When AsIn8P6Sb (Cm, monoclinic) is calculated with MACE-MPA-0 (machine-learned potential), the average volume per atom is 28.0 Å³/atom.
We ran PBE+D3(BJ) on Cl4Zr (P2/c, monoclinic) (remark: doubtful) and found that its average volume per atom is 27.8 Å³/atom. Measurements on it find a volume of 27.82 Å³/atom (diffraction).